Simulation summary

Q: What does HSE06 give for PbMgLa2O5 (lead magnesium lanthanum oxide) [Immm, no. 71] (in the BaMgLa2O5 lattice)?
A: The computed smallest direct gap is 3.199 eV.

Task: estimate the PBEsol result for Ni3B (nickel boride) [I-42m, no. 121].
Answer: density of states within about 0.4 eV of the Fermi level 0.834 states/eV per atom

Task: estimate the PBEsol result for the Mn-Fe-Co-Pt compound MnFe4Co2Pt [I4/mmm, no. 139].
Answer: volume 11.9 Å³ per atom

Task: estimate the PET-OMAD-S (machine-learned potential) result for Ag2Te (silver telluride) [Cmcm, no. 63].
Answer: bulk modulus 27 GPa
Experiment gives Ag2Te (monoclinic beta-Ag2Te, P21/c) a bulk modulus of 66.48 GPa (powder, 300 K, high-pressure XRD).

Q: What does r²SCAN give for Ca6Mg2CN [P4/mmm, no. 123] (P = 2 GPa)?
A: The change in volume is -4.333 %.

Q: What does LAK give for the W-V compound W5V3 [Cmmm, no. 65] (remark: doubtful)?
A: The extinction coefficient at 589 nm is 3.571.

Task: estimate the HISS result for La2Zr2O7 [Fd-3m] (+1% biaxial strain in the (001) plane).
Answer: computed band gap 6.41 eV

Task: estimate the vdW-DF-cx result for CaCdCu4O6 (calcium cadmium copper oxide) [Pmm2, no. 25] (+0.5% (001) biaxial strain).
Answer: density of states within about 0.4 eV of the Fermi level 0.295 states/eV per atom

Task: estimate the AM05 result for ZnIn2SnO6 (zinc indium tin oxide) [R3, no. 146].
Answer: hole mass (harmonic mean over directions) 2.067 m_e

Q: What does r²SCAN give for Ba4Zr3TiO12 [P4/mmm]?
A: The mean electron mass is 0.78 electron masses.

Q: What does PET-OMat-S (machine-learned potential) give for the V-Cu compound VCu2 [Immm, no. 71]?
A: The shear modulus (Hill average) is 55.83 GPa, the Young's modulus (Hill average) is 150.1 GPa, the Poisson's ratio (Hill average) is 0.344, the longitudinal speed of sound in a polycrystal is 5.401 km/s, the transverse speed of sound in a polycrystal is 2.633 km/s and the elastic Debye temperature is 382.2 K.

Q: What does TM give for Zr3SnSi (zirconium tin silicide) [Cmmm, no. 65]?
A: The volume is 20.4 Å³ per atom.

Task: estimate the r²SCAN result for the Ni-Ag-Cu-Al compound Ni2Ag2Cu3Al3 [Cm, no. 8] (P = 3 GPa).
Answer: lattice constant a 12.43 Å, lattice constant b 3.872 Å, lattice constant c 6.007 Å, density 7.427 g/cm³, mean distance to the nearest neighbour 2.416 Å and shortest distance from Cu to its first shell of neighbours 2.324 Å

Q: What does r²SCAN give for TiNb2TaC4 (titanium niobium tantalum carbide) [P2/m, no. 10]?
A: The volume is 11.0 Å³ per atom.

Q: What does rev-vdW-DF2 give for TeO3 [Ama2]?
A: The volume is 15.4 Å³ per atom.
Experiment gives TeO3 (R-3c) a volume of 11.27 Å³/atom (diffraction).

Task: estimate the SevenNet-0 (machine-learned potential) result for RbAuF6 (rubidium gold fluoride) [R-3, no. 148] (+0.5% (0001) biaxial strain).
Answer: volume 17.9 Å³ per atom

Q: What does SOGGA11 give for Cd4HfSiO8 [P2/m, no. 10]?
A: The hole mass (harmonic mean over directions) is 2.709 m_e.

Task: estimate the PBEsol result for Co6PtGe4 (cobalt platinum germanide) [P3m1, no. 156].
Answer: energy of formation -0.13 eV per atom

Task: estimate the PBEsol result for SrGeF6 [R-3m, no. 166].
Answer: elastic Debye temperature 319.2 K

Task: estimate the SCAN result for CuAu-type PtNi.
Answer: density of states within about 0.4 eV of the Fermi level 0.878 states/eV per atom, spin polarisation near the Fermi level -55.53 % and largest spin moment on one atom 1.069 μB
Measurements on Ni0.5Pt0.5 (alloy, Fm-3m) find an ordered moment of 0.28 μB (for Ni, magnetic diffuse neutron scattering).

Task: estimate the v2-sregTM result for GdMgAsO [P4/nmm, no. 129].
Answer: net moment 1.75 μB per atom

Q: What does GFN1-xTB (tight binding) give for W3S2Se4 [P3m1, no. 156] (remark: doubtful: it relaxed to a cell whose proportions differ from the given one's by over 8%)?
A: The computed smallest direct gap is 1.127 eV.

Q: What does rVV10 give for ScBi2Se4 [R-3m]?
A: The energy of formation is -0.71 eV per atom.

Q: What does HSE06 give for MgCu2WN4 (magnesium copper tungsten nitride) [I-42m, no. 121]?
A: The density of states within about 0.2 eV of the Fermi level is 0.395 states/eV per atom.

Task: estimate the HSE06 result for the Ca-Sn-Bi compound CaSn2Bi2 [R-3m, no. 166] (-1% (10-10) biaxial strain).
Answer: computed band gap 0.00 eV

Q: What does GFN1-xTB (tight binding) give for the Ru-Pt compound Ru9Pt [P-6m2, no. 187]?
A: The volume is 14.6 Å³ per atom.

Q: What does r²SCAN give for BaAl2Zr2O8 (barium aluminum zirconium oxide) [P-3, no. 147]?
A: The bulk modulus is 72 GPa.

Task: estimate the HSE06 result for Sn2Pb2SSe3 [P3m1, no. 156].
Answer: computed smallest direct gap 1.318 eV

Q: What does r²SCAN give for rhombohedral Cr2Se3 [R-3] (-2% biaxial strain in the (0001) plane)?
A: The net moment is 1.20 μB per atom.

Q: What does PET-OMAD-S+D3(BJ) (machine-learned potential) give for CO2 phase III ([100] axis strained uniaxially by -2.4%)?
A: The volume is 14.7 Å³ per atom.
When unstrained CO2 (Pa-3) is measured, the volume is 14.82 Å³/atom (150 K, diffraction).

Task: estimate the r²SCAN result for Ca3WO6 (calcium tungsten oxide) [P21/c, no. 14] (uniaxial [100] strain of +2.4%, laterally clamped).
Answer: mean electron mass 1.16 electron masses

Task: estimate the HSE06 result for Ru6Cd5P (ruthenium cadmium phosphide) [Immm, no. 71] (P = 10 GPa).
Answer: computed band gap 0.00 eV